Calculations on monoclinic In2 N5 Sc2 Y1 in C2/m with MACE-MPA-0 (machine-learned potential) yield a lowest optical phonon frequency at Γ (imaginary shown as negative) of 109.1 cm⁻¹.
With DFT-PBEsol, we obtain for fluorite-type nickel disilicide (110) (11.4 Å thick film) a near-Fermi-level density of states (DOS, window half-width ≈ 0.2 eV) of 0.263 states/eV per atom.
With DFT-PBEsol, we obtain for chlorine at the tellurium position (Cl_{Te}) in rhombohedral cadmium(II) telluride in R3m (12.5% Cl-doped, under +1% (111) epitaxial strain) a computed max. energy gap near EF of 0.230 eV and a computed gap between the highest occupied and lowest unoccupied levels of 0.000 eV. In experiments on undoped CdTe (zincblende, F-43m), the band gap is 1.4 eV.
Calculations on tin at the antimony position (Sn_{Sb}) in tetragonal As2 In3 Sb1 in I4̄m2 (sublattice concentration 1/5) with DFT-PBEsol yield a substitution energy of 0.81 eV.
With DFT-PBEsol, we obtain for orthorhombic elemental selenium (110) in Pbam (7.2 Å thick film) a work function of 4.92 eV. In the lab, Se (gray, P3121) shows a work function of 5.9 eV (listed as electronic, not thermal, work function).
With PBE+D3, we obtain for Cd3S2Se in C2 a computed max. energy gap near EF of 0.325 eV and a computed gap between the highest occupied and lowest unoccupied levels of 0.325 eV.
Calculations on In substituting for Lu in LuAl3O6 in R3 (1 in 4) with PBE+D3(BJ) yield a computed max. energy gap near EF of 4.462 eV and a computed gap between the highest occupied and lowest unoccupied levels of 4.462 eV.
Calculations on a neutral lithium interstitial defect (Liᵢ) in tetragonal Ge1 Si14 Sn1 in P4̄2m (supercell size: 32 atoms, reference: pure elements) with PET-OMat-S (machine-learned potential) yield a defect formation energy of 0.09 eV.
Calculations on Ga substituting for Ni in NiAs-type NiTe in P63/mmc (under +0.5% of biaxial strain in the (0001) plane, 1 in 16) with PET-OMat-S (machine-learned potential) yield a substitution energy of 0.77 eV.
Calculations on the neutral indium self-interstitial (Inᵢ) in tetragonal Ba1 In4 in I4/mmm (25-atom supercell) with DFT (r2SCAN) yield a near-Fermi-level density of states (DOS, window half-width ≈ 0.4 eV) of 0.308 states/eV per atom.
Calculations on rhombohedral As3 Ga2 In3 P2 in R3m with DFT-PBEsol yield a K0 of 64 GPa.
Calculations on vanadium(IV) oxide(R) with MACE-MPA-0 (machine-learned potential) (remark: doubtful: it relaxed to a cell whose proportions differ from the given one's by over 8%) yield an average volume per atom of 10.3 Å³/atom. In the lab, VO2 (P42/mnm) shows a volume of 9.77 Å³/atom (diffraction).
Calculations on triclinic diphosphorus trisulfide in P1̄ with PBE0@PBE yield a computed min. direct gap of 3.482 eV.
Calculations on orthorhombic As2 Co1 Ni1 (001) in Pnnm (7.2 Å thick film) with DFT-PBE yield an E_surf of 1.01 J/m².
With DFT-PBE, we obtain for rhombohedral Al1 B1 N2 (112̄0) in R3m (5.7 Å thick film) an avg. NN distance rNN of 1.588 angstrom, a vertical distance between the film's topmost and bottommost nuclei of 5.005 angstrom and a min. internuclear distance of 1.435 angstrom.
With r2SCAN+rVV10, we obtain for a nanosheet of orthorhombic diarsenic trioxide in Fdd2 (1-layer) an ionisation energy of 6.29 eV.